DFT results

CsK2TlCl4 (P2/m) / DFT-LDA / me* 0.63 m_0
Ta4ZrTi3Si4 (C2/m) / DFT (PBEsol) (remark: doubtful: it relaxed to a cell whose proportions differ from the given one's by over 8%) / isotropic aggregate VP 5.511 km/s / polycrystalline shear wave velocity 2.907 km/s / θD from the mean sound velocity 385.9 K
BaLa (P-3m1) / PET-OMat-S (machine-learned potential) / lowest q = 0 optical phonon frequency ν_opt (minus sign if imaginary) 21.90 cm-1
LaZn2Al2 (I4/mmm) / HSE06 hybrid DFT / lowest q = 0 optical phonon frequency ν_opt (minus sign if imaginary) 82.80 cm-1
magnesium germanium diphosphide (I-42d), +0.75% [100]/[001] shear strain / r2SCAN meta-GGA / calculated minimum direct energy gap 1.728 eV; vs observed: unstrained MgGeP2 (sphalerite, F-43m): band gap = 2.0 eV
AgZnInS3 (Cm) / optB88-vdW+U (remark: doubtful) / reciprocal of the direction-averaged inverse hole effective mass 1.107 m_0
YZnNiGe2 (F222) / r2SCAN+rVV10 / calculated bandgap energy 0.00 eV
CsMg2Cd2P3 (R-3m) / r2SCAN meta-GGA / V/N 25.5 Å^3/atom
ZrInSeS (R3m) / DFT (PBEsol) / orientationally averaged ρλ figure of merit 19.54 10⁻¹⁶ Ω m² / ρ0λ within the basal plane 15.19 10⁻¹⁶ Ω m² / c-axis resistivity–mean free path product 45.78 10⁻¹⁶ Ω m² / isotropic Poisson ratio (VRH) 0.270 / isotropic aggregate VP 3.566 km/s / polycrystalline shear wave velocity 2.002 km/s
ZrSe2I2 (C2/m), +2% biaxial strain in the (001) plane / MACE-MPA-0+D3(BJ) (machine-learned potential) / V/N 32.0 Å^3/atom
Ti2Ta5W (C2) / EAM (force field) / V/N 17.6 Å^3/atom
Cu2AgAl3O6 (C2/m) / r2SCAN meta-GGA / arithmetic mean of the Voigt and Reuss shear moduli 80.40 GPa / Hill Young's modulus EH 210.4 GPa / ω_max(Γ) of the simulation cell 757.7 cm-1 / formation energy referenced to the R-3m phases of CuAlO2 and AgAlO2 14.18 meV/atom / isotropic Poisson ratio (VRH) 0.308 / isotropic aggregate VP 7.225 km/s
NaBiSe2 (R-3m) / DFT (PBEsol) / formation energy -0.73 eV per atom
In3BN4 (P-43m) / HSE06 hybrid DFT / incompressibility 183 GPa
In3AlO6 (P-6m2), -0.8% uniaxial strain along [11-20] / GW (G0W0@HSE06) / calculated bandgap energy 3.36 eV
Sn4PbGeSi2 (Cm), (001) biaxial strain, ε = +1.5% / DFT (PBEsol) / V/N 30.1 Å^3/atom
In2Ga5As7 (R3m) / HSE06 hybrid DFT / calculated bandgap energy 0.69 eV
MgNi2Al (Fm-3m) / SG4 / V/N 12.6 Å^3/atom
Mg2BN2I (C2/c) / B3LYP / V/N 16.9 Å^3/atom
weberite-type La3TaO7 / HSE06 hybrid DFT / calculated minimum direct energy gap 5.126 eV; vs observed: band gap = 4.6 eV (orthorhombic weberite)
NbMoPd (P4/nmm) / DFT (PBEsol) / incompressibility 230 GPa
Pt3SSe3Te2 (P3m1) / rev-vdW-DF2 / incompressibility 46 GPa
BaSb2Al2O7 (R32), +2.4% strain applied along the [11-20] axis / DFT (PBEsol) / lowest q = 0 optical phonon frequency ν_opt (minus sign if imaginary) 42.02 cm-1 / direction-averaged optical dielectric constant 3.513 / n_avg (long-wavelength limit, mean over directions) 1.874
argentous fluoride (P63/mmc), (0001) biaxial strain, ε = -1.2% / HSE06 hybrid DFT (remark: doubtful: it relaxed to a cell whose proportions differ from the given one's by over 8%) / calculated bandgap energy 1.57 eV; vs observed: unstrained AgF (Fm-3m): band gap = 2.8 eV (4.8 K)